Calculated properties

At the the Hubbard-I limit (on PBEsol, with multiplets scaled to measurement) level, Sm3PbN (Pm-3m) shows a position of the empty 4f level relative to EF of 0.80 eV and a mean lanthanide oxidation state in the Hubbard-I limit of 3.

According to the Hubbard-I limit (on PBEsol, with multiplets scaled to measurement), LaSmSb (I4/mmm, #139) has a position of the empty 4f level relative to EF of 0.55 eV and a mean lanthanide oxidation state in the Hubbard-I limit of 3.

According to the Hubbard-I limit (on PBEsol, with multiplets scaled to measurement), SmPd2Sb2 (P4/nmm, #129) has a position of the empty 4f level relative to EF of 0.30 eV and a mean lanthanide oxidation state in the Hubbard-I limit of 3.

According to the Hubbard-I limit (on PBEsol, with multiplets scaled to measurement), CaSm3N (Pm-3m, #221) has a position of the empty 4f level relative to EF of 0.90 eV and a mean lanthanide oxidation state in the Hubbard-I limit of 3.

According to the Hubbard-I limit (on PBEsol, with multiplets scaled to measurement), La3SmAl2 (Fmm2, #42) has a position of the empty 4f level relative to EF of 0.80 eV and a mean lanthanide oxidation state in the Hubbard-I limit of 3.

At the the Hubbard-I limit (on PBEsol, with multiplets scaled to measurement) level, Sm2MgCu2 (P4/mbm, #127) shows a position of the empty 4f level relative to EF of 0.88 eV and a mean lanthanide oxidation state in the Hubbard-I limit of 3.